How well do first-principles methods describe SmCuSi (P63/mmc)?

### Lattice constant c
| source | value | notes |
|---|---|---|
| PBEsol | 8.1 Å | calculated |
| experiment | 7.669 Å | diffraction |

### Lattice constant a
| source | value | notes |
|---|---|---|
| PBEsol | 4.083 Å | calculated |
| experiment | 4.185 Å | diffraction |

### Volume
| source | value | notes |
|---|---|---|
| PET-OMat-S (machine-learned potential) | 19.63 Å³/atom | calculated |
| PBEsol | 19.61 Å³/atom | calculated |
| r2SCAN | 19.56 Å³/atom | calculated |
| experiment | 19.39 Å³/atom | diffraction |